First-principles data

| compound | symmetry | system | method | result | experiment |
|---|---|---|---|---|---|
| monoclinic Ga$_{3}$P$_{2}$As | Cc, No. 9 | ε$_{biax}$ = -3% in the (001) plane | HSE06@PBE | computed band gap 1.79 eV | - |
| orthorhombic In$_{2}$O$_{3}$ | Fdd2, No. 43 | - | PBE+D3(BJ) | volume 12.5 Å³/atom | In2O3 (R-3c): volume = 12.61 Å³/atom (diffraction) |
| epsilon-ZrH2 | I4/mmm | - | DFT (LDA) | resistivity times mean free path, ρλ (along c) 18.40 10⁻¹⁶ Ω m² | - |
| cubic Na$_{3}$CuI$_{4}$ | P$\bar{4}$3m, No. 215 | - | DFT-PBE | density 3.275 g/cm³; mean distance to the nearest neighbour 2.826 Å; lattice constant a 6.872 Å; mean distance from the I site to its first shell of neighbours 2.666 Å | - |